DFT-PBEsol predicts that Li$_5$HBr$_3$F in Cm has a mean atomic volume of 18.7 Å^3/atom.
HSE12 gives V4RhAu3 in I4/mmm (remark: doubtful: a missing or small moment may come from starting with too little spin, or none) a minimum optical phonon frequency ω$_{min}$ at the Γ point (imaginary modes negative) of -85.68 cm^-1.
DFT-PBEsol predicts that BaAgZn$_2$ in R$\bar{3}$m has an elastic constant C$_{13}$ of 21.25 GPa, an elastic constant C$_{33}$ of 58.28 GPa, an elastic constant C$_{44}$ of 7.98 GPa, a polarization-averaged intraband plasma energy of 5.027 eV, an ab-plane unscreened plasma frequency of 5.624 eV and an unscreened plasma frequency along c of 3.541 eV.
DFT-r2SCAN gives Ca$_3$AlGa$_2$Si$_2$NbO$_{14}$ in C2 (+1% uniaxial strain parallel to [100]) a minimum optical phonon frequency ω$_{min}$ at the Γ point (imaginary modes negative) of 58.65 cm^-1, a ⟨ε$_∞$⟩ of 3.284 and an orientationally averaged refractive index in the long-wavelength limit of 1.812.
r2SCAN+SOC gives Hf$_4$RhAu in P4/mmm a formation energy from the elements of -0.56 eV atom⁻¹.
DFT (LDA) gives TiOs$_2$Ge in Fm$\bar{3}$m (remark: without LO-TO splitting) a highest-frequency Γ mode without LO–TO splitting of 253 cm^-1.
DFT-PBEsol predicts that Pb$_5$Si$_3$ in P$\bar{4}$3m has a mean atomic volume of 32.4 Å^3/atom.
r2SCAN+SOC gives WNi$_3$ in Pm$\bar{3}$m a magnetization M of 0.46 Bohr magnetons per atom.
PET-OMat-S (machine-learned potential) gives AgCuZnSiSe$_4$ in I$\bar{4}$ (remark: without LO-TO splitting) a highest-frequency Γ mode without LO–TO splitting of 367 cm^-1.
DFT-r2SCAN gives Nb$_3$AlC in Pm$\bar{3}$m a calculated electronic band gap of 0.00 eV.
PET-OMat-S (machine-learned potential) gives Lu$_2$Zn$_2$Al$_4$SiGe in Amm2 (remark: without LO-TO splitting) a highest-frequency Γ mode without LO–TO splitting of 365 cm^-1.
DFT-HSE06 gives CoPtNi2 in P4/mmm (remark: doubtful: it relaxed to a cell whose proportions differ from the given one's by over 8%) a minimum optical phonon frequency ω$_{min}$ at the Γ point (imaginary modes negative) of 138.6 cm^-1.
DFT-PBEsol gives In$_2$Ga$_2$PSb$_3$ in Cm (pressure: 3 GPa) a minimum optical phonon frequency ω$_{min}$ at the Γ point (imaginary modes negative) of 30.18 cm^-1.
DFT-PBEsol gives Sr$_2$SiO$_4$ (distrontium silicate) in I4/mmm (fixed Ca$_2$SiO$_4$ cell) a static dielectric constant of 11.2.
DFT (LDA) predicts that NbB (niobium monoboride) in Pnma has a mean atomic volume of 11.0 Å^3/atom. Experiment gives NbB (Cmcm) a volume of 11.39 Å³/atom (diffraction).
DFT-PBEsol predicts that CoGa$_2$Al$_6$ in P$\bar{6}$2m has a minimum optical phonon frequency ω$_{min}$ at the Γ point (imaginary modes negative) of 93.53 cm^-1.
vdW-DF2 predicts that HfPdGe in F-43m (on the lattice of TiPdGe) has a minimum optical phonon frequency ω$_{min}$ at the Γ point (imaginary modes negative) of 170.1 cm^-1.
DFT-PBEsol predicts that HfScPdAu$_3$ in Imm2 has a v$_L$ (polycrystal) of 4.069 km/s, a transverse sound velocity v$_t$ of the polycrystalline aggregate of 2.033 km/s and a θ$_D$ from the mean sound velocity of 261.6 K.
DFT-PBEsol predicts that AuBi$_3$O$_6$ in P2/m has a θ$_D$ from the mean sound velocity of 228.8 K.
DFT (LDA) predicts that AgGaGeO$_4$ in I$\bar{4}$ (remark: doubtful: it includes the strain energy of another functional's geometry) has a formation energy from the elements of -1.57 eV atom⁻¹.
DFT-r2SCAN gives InAlMo2O8 in P-3m1 a cell parameter a of 5.574 Å, a c-axis lattice parameter of 7.211 Å, a ρ$_{calc}$ of 3.952 g/cm^3, an average nearest-neighbor distance ⟨d$_{NN}$⟩ of 1.864 Å, a shortest center-to-vertex distance in the O coordination polyhedron of 1.723 Å and a maximum distance from O to its first-shell neighbors of 1.888 Å.
DFT-r2SCAN gives L10 VPt (under biaxial strain of +3% in the (100) plane) a calculated electronic band gap of 0.00 eV.
DFT-r2SCAN predicts that C11b Cr$_2$Al in I4/mmm (+1% uniaxial strain parallel to [100]) has a mean atomic volume of 12.4 Å^3/atom.
MACE-MPA-0 (machine-learned potential) predicts that ScCo$_3$B in Pm$\bar{3}$m has a minimum optical phonon frequency ω$_{min}$ at the Γ point (imaginary modes negative) of 123.6 cm^-1.